Simulation summary

[rSCAN] wurtzite MgTe in P6_3mc, #186: theoretical max. energy gap near EF = 3.073 eV, theoretical E_gap (HOMO-LUMO) = 3.073 eV; vs observed: band gap = 3.49 eV (β, wurtzite, direct)
[HISS] Ga7As5Sb2 in Imm2, #44: theoretical max. energy gap near EF = 0.935 eV, theoretical E_gap (HOMO-LUMO) = 0.935 eV
[Hartree-Fock] Ga3AlB4N8 in Cm, #8, neutral gallium on the boron site (GaB) (site 2 of 3), supercell size: 32 atoms: theoretical max. energy gap near EF = 10.50 eV, theoretical E_gap (HOMO-LUMO) = 10.50 eV
[TASK] InAl3N3P in Pm, #6, arsenic atom occupying a phosphorus lattice site (AsP), substitution level 1/4: theoretical max. energy gap near EF = 0.553 eV, theoretical E_gap (HOMO-LUMO) = 0.553 eV
[HISS] InGaSeTe, lead atom occupying an indium lattice site (PbIn) in a sheet, substitution level 1/9: theoretical max. energy gap near EF = 0.771 eV, maximum site-projected spin moment = 0.194 Bohr magnetons
[r²SCAN0] MgNb2S4 in Pnnm, #58, neutral niobium on the magnesium site (NbMg), supercell size: 28 atoms (remark: doubtful: a missing or small moment may come from starting with too little spin, or none): theoretical max. energy gap near EF = 1.379 eV, theoretical E_gap (HOMO-LUMO) = 1.379 eV, M_tot per cell = 1 Bohr magnetons, maximum site-projected spin moment = 0.656 Bohr magnetons
[evGW0@r²SCAN] Cs2AsTe3 in P2_1/c, #14: theoretical max. energy gap near EF = 2.095 eV, theoretical E_gap (HOMO-LUMO) = 2.095 eV
[HISS] CsPS3 in Immm, #71, neutral sulfur vacancy (VS) (4-fold site), supercell size: 40 atoms: theoretical max. energy gap near EF = 3.490 eV, theoretical E_gap (HOMO-LUMO) = 3.490 eV
[hybrid DFT (HSE06)] CsLiCdTe2 in I-4m2, #119: theoretical max. energy gap near EF = 2.389 eV, theoretical E_gap (HOMO-LUMO) = 2.389 eV
[hybrid DFT (HSE06)] BaSe3 in Pc, #7, antimony atom occupying a selenium lattice site (SbSe) (site 3 of 3), substitution level 1/24: theoretical max. energy gap near EF = 1.007 eV, theoretical E_gap (HOMO-LUMO) = 0.000 eV; vs observed: undoped BaSe3 (P-421m): band gap = 1.6 eV (powder, optical absorption edge)
[HSE06+D3(BJ)] hexagonal GaS, antimony atom occupying a sulfur lattice site (SbS), substitution level 1/16 (remark: doubtful): theoretical max. energy gap near EF = 1.988 eV, M_tot per cell = 0.000 Bohr magnetons, maximum site-projected spin moment = 0.000 Bohr magnetons; vs observed: undoped GaS (P63/mmc): band gap = 2.5 eV
[hybrid DFT (HSE06)] CdZnGeO4 in I2_12_12_1, #24: theoretical max. energy gap near EF = 3.301 eV, theoretical E_gap (HOMO-LUMO) = 3.301 eV